DFT results

With PET-OMat-S (machine-learned potential), we obtain for Na$_4$Au$_2$PBi (#38) (remark: without LO-TO splitting) a maximum zone-center phonon frequency (no LO-TO splitting) of 302 cm^-1.

Calculations on PbLiSb (#129) with PBEsol yield a lowest optical phonon frequency at Γ (imaginary shown as negative) of 24.45 cm^-1 and a phonon thermal conductivity along the c-axis at 300 K of 0.903 W/m·K.

With PBEsol, we obtain for CuSiO$_3$ (#51) (remark: not the ground state; doubtful: the pseudopotential, basis or grid may have caused an error) a calculated energy gap of 1.56 eV. Experimentally, CuSiO3 (dehydrated dioptase, R-3) has a band gap of 3.52 eV (powder, 300 K, UV-VIS reflectance).

With HSE06, we obtain for Cd$_3$MgS$_3$Te (#31) (in the MgHg$_3$S$_3$Te lattice) (remark: without LO-TO splitting) a maximum zone-center phonon frequency (no LO-TO splitting) of 328 cm^-1.